Simulation summary

ZnCuO2 (P4mm) by MACE-MPA-0 (machine-learned potential) (remark: doubtful: it includes the strain energy of another functional's geometry) => formation energy -0.86 eV per atom
cubic strontium fluoride (Fm-3m), biaxially strained by -1.5% in the (001) plane by GW (G0W0 from PBE) => theoretical band gap 10.29 eV
ordered Sn0.125Si0.875 (P-43m), +1% biaxial strain in (001), no Poisson relaxation by GW (G0W0 from PBEsol) => theoretical smallest direct gap 0.584 eV
PbSbS2Br (C2/m), +2% strain applied along the [100] axis by DFT (PBEsol) => lowest optical phonon at the zone centre (negative if imaginary) 19.16 cm⁻¹, mean electronic relative permittivity 10.40, long-wavelength refractive index (mean over directions) 3.225
indium monosulfide (C2/m) by PBE+D3(BJ) => volume 22.9 Å³ per atom; vs lab value: InS (Pnnm): volume = 23.29 Å³/atom (diffraction)
Mg2PBr (R3m) by PBE+D3(BJ) => electron effective mass 0.19 electron masses
In2Al3AsSb4 (Imm2) by MACE-MPA-0 (machine-learned potential) => formation energy -0.17 eV per atom
NbMoN2 (Pmm2) by DFT (PBEsol) => density 8.775 g/cm³, mean distance to the nearest neighbour 2.188 Å, lattice constant a 2.837 Å, lattice constant b 2.889 Å, lattice constant c 5.006 Å, mean distance from the Nb site to its 6 nearest neighbours 2.194 Å
δ-vanadium nitride by DFT (LDA) => formation energy -1.37 eV per atom; vs lab value: formation enthalpy = -52 kcal/mol (298 K)
ordered Mg0.25Zn0.75O (Amm2), -2.4% strain applied along the [010] axis by DFT (PBEsol) => volume 11.8 Å³ per atom
LaYPt4Pb4 (P4mm) by DFT (PBEsol) => density 12.81 g/cm³, mean distance to the nearest neighbour 2.796 Å, lattice constant a 4.659 Å, lattice constant c 10.97 Å, mean distance from the Pb site to its first shell of neighbours 2.724 Å
cristobalite-like boron phosphate, -0.5% strain applied along the [100] axis by DFT (PBE) (remark: doubtful) => hole mass (harmonic mean over directions) 3.836 m_e